Computed values

We ran HSE on FeAsO3 in Pnma and found that its theoretical minimum vertical gap between the valence and conduction bands is 1.76 eV, its ρ is 5.49 g/cm3 and its energy relative to competing phases is 169 meV/atom.
We ran HSE on BaAlSiH in P3m1 and found that its theoretical minimum vertical gap between the valence and conduction bands is 1.64 eV.
We ran r2SCAN+U on CaMo2O4 in Fd-3m and found that its theoretical minimum vertical gap between the valence and conduction bands is 3.21 eV.
When ordered Ta0.5Nb0.5O2 in I4_1 is calculated with HSE, the theoretical minimum vertical gap between the valence and conduction bands is 1.50 eV.
We ran r²SCAN on CaSnN2 in P-4m2 (spin-restricted) and found that its theoretical minimum vertical gap between the valence and conduction bands is 1.11 eV. Experimentally, CaSnN2 (R-3m) has a band gap of 2.3 eV (UV-vis diffuse reflectance).
When BiInS2 in P2_1/m is calculated with HSE, the theoretical minimum vertical gap between the valence and conduction bands is 0.22 eV.
When C6H6O8N4 in P-1 is calculated with HSE, the theoretical minimum vertical gap between the valence and conduction bands is 4.63 eV.
We ran HSE on NaAl3Si3O11 in P2_1/c and found that its theoretical minimum vertical gap between the valence and conduction bands is 5.24 eV.